Simulation summary

## monoclinic O3W (P21/c), ISPIN = 1
r2SCAN+rVV10 results
heat of formation: -2.3 eV per atom
measured: O3W (P21/c): formation enthalpy -842.9 kJ/mol